DFT results

compound & symmetry & method & remark & formation energy from the elements [eV per atom] & expt. \\
\hline
In₆N₅P & Cm & MACE-MPA-0 (machine-learned potential) & - & 0.06 & - \\
TiCo & Pm3̄m & rSCAN & not the ground state; doubtful: it includes the strain energy of another functional's geometry & -0.41 & formation enthalpy -82.6 kJ/mol (298 K, direct synthesis calorimetry) \\